Calculated properties

Q: What does B3LYP give for rutile zinc(II) fluoride?
A: The highest Γ phonon frequency (with NAC) is 503 cm^-1.

Task: estimate the r2SCAN+D3 result for cubic LiH (lithium hydride) in Fm-3m (remark: of the electrons alone, at long wavelengths).
Answer: real part of the refractive index 1.99 and linear birefringence 0.000
Experiment gives it a refractive index of 1.9 (prism indices at 436-589 nm extrapolated to infinite wavelength).

Q: What does HSE06+D3 give for monoclinic bismuth manganese trioxide in C2/c?
A: The spin moment of manganese is 3.33 μ_B.
Measurements on BiMnO3 (monoclinic perovskite, C2) find an ordered moment of 3.2 μB (for Mn, 20 K, neutron powder diffraction).

Task: estimate the vdW-DF-cx result for chalcopyrite copper indium ditelluride.
Answer: bulk modulus B 49 GPa
Experiment gives it a bulk modulus of 36 GPa.

Q: What does GGA-PBE give for rutile (titanium(IV) oxide)?
A: The effective isotropic shear modulus μ is 110 GPa, the orientation-averaged Young's modulus is 279 GPa, the Poisson's ratio of a randomly oriented polycrystal is 0.276, the c11 is 258 GPa, the c12 is 168 GPa and the c13 is 148 GPa.
Experimentally, it has a shear modulus of 110 GPa (rutile, 298 K), a Young's modulus of 284.2 GPa (density 4250 kg/m3, read from graph), a Poisson's ratio of 0.28 (296 K, purity 99.6%, sample density 4.01 g/cm3), a C11 of 273 GPa (rutile, single crystal, 293 K), a C12 of 177.96 GPa (rutile, single crystal, 298 K) and a C13 of 149 GPa (rutile, single crystal, 293 K).

Task: estimate the vdW-DF-cx result for trigonal Ce2O3 (dicerium trioxide) in P-3m1.
Answer: magnetic moment per atom 0.4 μ_B/atom

Q: What does GGA-PBE give for orthorhombic Pb3B3O10N in Pnma?
A: The volume is 15 Å^3/atom.
When Pb3B3O10N (Pnma) is measured, the volume is 13.46 Å³/atom (293 K, diffraction).

Q: What does r2SCAN+rVV10 give for monoclinic Nb2K3AsSe11 in Cc?
A: The energy of cohesion is 3.74 eV per atom.

Task: estimate the r2SCAN+rVV10 result for orthorhombic Ru3Ba4O10 in Cmce.
Answer: bulk modulus B 114 GPa
When Ru3Ba4O10 (Cmce) is measured, the bulk modulus is 113.3 GPa (X-ray diffraction to 5.4 GPa).

Q: What does HSE06+D3 give for farringtonite (magnesium orthophosphate)?
A: The calculated minimum direct band gap is 7.30 eV.

Q: What does optB88-vdW give for 2H-tungsten(IV) selenide?
A: The lattice parameter a is 3.330 Å and the unit cell dimension c is 13.233 Å.
As measured, it has a = 3.28 Å.

Q: What does HSE give for IrSi3 in P63mc?
A: The magnetic moment per atom is 0.1 μ_B/atom.

Task: estimate the HSE result for chalcopyrite cadmium silicon diphosphide (r2SCAN-optimized structure).
Answer: calculated bandgap energy 2.0 eV
In the lab, CdSiP2 (I-42d) shows a band gap of 2.2 eV (chalcopyrite, 0 K).

Q: What does HSE give for monoclinic MoAg2I4O14 in C2/c?
A: The lattice parameter a is 12.709 Å, the unit-cell parameter b is 5.818 Å, the unit cell dimension c is 17.729 Å and the lattice parameter β is 99.02 °.

Task: estimate the G₀W₀@r2SCAN result for defect chalcopyrite cadmium gallium sulfide (r2SCAN-optimized structure).
Answer: calculated bandgap energy 3.7 eV
In experiments on it, the band gap is 3.54 eV (photoconductivity response).

Q: What does LC-ωPBE give for orthorhombic palladium disulfide in Pbca (r2SCAN-optimized structure)?
A: The calculated minimum direct band gap is 6.86 eV.

Task: estimate the PBE+D3 result for rutile magnesium difluoride (remark: the highest polar mode's).
Answer: νTO(Γ) 440 cm^-1

Task: estimate the r2SCAN+rVV10 result for beta-beryllium diiodide.
Answer: volume 33 Å^3/atom
Experiment gives it a volume of 33.01 Å³/atom (diffraction).

Q: What does vdW-DF3-opt2 give for cubic CeB6 (cerium hexaboride) in Pm-3m?
A: The enthalpy of formation is -0.5 eV per atom.
In the lab, CeB6 (Pm-3m) shows a formation enthalpy of -351.46 kJ/mol (298 K).

Task: estimate the B3LYP result for NaCl (common salt).
Answer: lattice parameter a 5.696 Å
In experiments on it, a = 5.64 Å (halite).

Q: What does PET-OMat (a learned potential that was trained on PBE), at its own relaxed structure and not DFT's give for MnP-type NiSi in Pnma?
A: The volume is 12 Å^3/atom.
As measured, NiSi (Pnma) has a volume of 12.10 Å³/atom (diffraction).

Q: What does AM05 give for hexagonal WB4 (tungsten tetraboride) in P63/mmc?
A: The enthalpy of formation is -0.3 eV per atom.

Q: What does HSE06, corrected for spin-orbit coupling give for monoclinic CeTl2P2S7 in P21/c?
A: The enthalpy of formation is -0.9 eV per atom.

Task: estimate the rev-vdW-DF2 result for monoclinic NiWO4 (nickel tungsten oxide) in P2/c.
Answer: calculated minimum direct band gap 1.12 eV
Experimentally, NiWO4 (P2/c) has a smallest direct gap of 3.0 eV (nanostructure, UV-Vis-NIR absorbance).

Task: estimate the PBE+U result for Eu2W3O12 in C2/c.
Answer: spin moment of europium 6.01 μ_B

Q: What does revPBE+D3 give for Co2MnSn in Fm-3m?
A: The magnetic moment per atom is 1.3 μ_B/atom.
Measurements on it find a saturation moment per atom of 1.27 μB.

Task: estimate the r2SCANh result for YAG (yttrium aluminium garnet) (remark: without LO-TO splitting).
Answer: ω_max(Γ) 877 cm^-1
When it is measured, the highest zone-centre phonon is 857 cm⁻¹ (garnet, powder, 300 K, Raman spectroscopy).

Task: estimate the r2SCAN+rVV10 result for hexagonal YAlO3 in P63/mmc.
Answer: enthalpy of formation -3.6 eV per atom
When YAlO3 (perovskite, Pnma) is measured, the formation enthalpy is -1813.4 kJ/mol (298 K).

Task: estimate the optB86b-vdW result for Heusler AlTiCo2.
Answer: spin moment of cobalt 0.60 μ_B
Experimentally, it has an ordered moment of 0.35 μB (for Co).

Task: estimate the LDA result for danburite (CaSi2B2O8) (remark: of the electrons alone, at long wavelengths).
Answer: real part of the refractive index 1.70 and linear birefringence 0.00335
Measurements on it find a refractive index of 1.633 (danburite, at 589 nm) and a size of the birefringence of 0.006 (danburite, single crystal, at 589 nm).

Task: estimate the r²SCAN result for L12 Ni3Fe in Pm-3m.
Answer: enthalpy of formation -0.1 eV per atom

Task: estimate the r2SCAN with spin-orbit coupling, by independent particles and with the shift to HSE06's gap, where absorption reaches 1 per μm result for gamma-silver monoiodide (structure relaxed with r2SCAN+rVV10).
Answer: calculated optical band gap energy 2.31 eV
As measured, it has a band gap of 2.8 eV (zincblende).